Computed values

Ca2Ni2Cu in Immm / r²SCAN+rVV10 / volume: 18.0 Å³ per atom
AlB in R-3m / DFT-r2SCAN / volume: 10.5 Å³ per atom
YPdGa in Pnma / r²SCAN+rVV10 / volume: 19.4 Å³ per atom
Er3TlS in Pnma / DFT-r2SCAN / volume: 25.0 Å³ per atom
Th3Al4 in Immm / DFT-r2SCAN / volume: 25.6 Å³ per atom
Ti3Nb in Pmmn / DFT-r2SCAN / volume: 17.4 Å³ per atom
Tb2Hf2O5Se2 in I4/mmm / DFT-r2SCAN / volume: 17.2 Å³ per atom
lithium orthogermanate in Cmcm / DFT-HSE06 / volume: 9.5 Å³ per atom; vs observed: volume 9.60 Å³/atom (diffraction)
Hf2Mn3Ni in R-3m / DFT-r2SCAN / volume: 15.5 Å³ per atom
ScPd4Al3 in R-3m / DFT-r2SCAN / volume: 15.1 Å³ per atom
lanthanum nickel dicarbide in Amm2 / DFT-r2SCAN / volume: 13.9 Å³ per atom
A15 Mo3Ir / DFT-PBEsol / volume: 15.1 Å³ per atom
copper(II) metavanadate in P-1 / DFT-PBEsol / volume: 12.7 Å³ per atom
Li2FeF6 in P42/mnm / DFT-r2SCAN / volume: 10.4 Å³ per atom
cadmium tin diphosphide chalcopyrite / HSE06+D3 / volume: 24.5 Å³ per atom
dialuminum tritelluride in Cc / r²SCAN+rVV10 / volume: 32.0 Å³ per atom